1. β-Zr₂N₂S, -1.5% [11̄00] uniaxial strain: DFT-LDA unit-cell parameter a 3.538 Å, unit-cell parameter c 12.66 Å, volumetric mass density 5.804 g cm⁻³, mean nearest-neighbor separation 2.225 Å, shortest center-to-vertex distance in the Zr coordination polyhedron 2.094 Å, longest Zr bond length in the first coordination shell 2.168 Å; vs observed: unstrained Zr2N2S (P63/mmc): a = 3.611, c = 12.818 Å (diffraction)
2. ordered CdTe₀.₅S₀.₅ (P4̄m2, tetragonal): PW91 calculated band gap Eg 0.4 eV
3. ScAl₂BN₄ (P3m1, trigonal), in the GaAl₂BN₄ lattice: revTPSS harmonic mean of the directional hole effective masses 0.862 mₑ
4. GaBP₂ (R3m, rhombohedral): GGA-PBEsol C33 281.8 GPa, C44 73.26 GPa, νH 0.209, calculated Vickers hardness (empirical relation) 12.14 GPa, longitudinal wave speed cL in a polycrystal 7.600 km s⁻¹, polycrystalline transverse sound velocity 4.609 km s⁻¹
5. Ge₂SbAuTe₅ (P3m1, trigonal), +2% (0001) biaxial strain: rev-vdW-DF2 unit-cell parameter a 4.330 Å, unit-cell parameter c 15.51 Å, volumetric mass density 7.267 g cm⁻³, mean nearest-neighbor separation 2.960 Å, shortest center-to-vertex distance in the Ge coordination polyhedron 2.968 Å, longest Ge bond length in the first coordination shell 3.030 Å
6. KMnO₂ (I4̄2d, tetragonal): DFT-LDA (remark: doubtful: it includes the strain energy of another functional's geometry) ΔEf -1.8 eV per atom
7. galena (lead monosulfide): optB88-vdW calculated band gap Eg 0.5 eV; vs observed: band gap 0.4 eV (galena)
8. Hf₅C₂N₃ (C2/m, monoclinic), -3% (001) biaxial strain: MACE-MPA-0 (machine-learned potential) energy difference ΔE with respect to the unstrained lattice 43.05 meV/atom, mean in-plane stress σ∥ (positive = tensile) -20.49 GPa
9. NaNbO₃ (sodium metaniobate) (Pnma, orthorhombic): GGA-PBEsol calculated minimum vertical band gap 2.030 eV; vs observed: NaNbO3 (Pbcm): smallest direct gap 4.45 eV (295 K, spectroscopic ellipsometry)
10. Ag₂SiO₃ (silver metasilicate) (Pmmn, orthorhombic): GGA-PBEsol (remark: without LO-TO splitting) highest-frequency Γ mode without LO–TO splitting 1049 cm⁻¹
11. alpha-PbO (P4/nmm), -1% biaxial strain in the (001) plane: DFT-LDA (remark: without LO-TO splitting) highest-frequency Γ mode without LO–TO splitting 458 cm⁻¹
12. ordered Zr₀.₅Ti₀.₅Si₀.₅Ge₀.₅ (Pm, monoclinic), under 9 GPa: DFT-LDA unit-cell parameter a 5.068 Å, unit-cell parameter b 3.645 Å, unit-cell parameter c 6.616 Å, volumetric mass density 6.518 g cm⁻³, mean nearest-neighbor separation 2.507 Å, shortest center-to-vertex distance in the Si coordination polyhedron 2.422 Å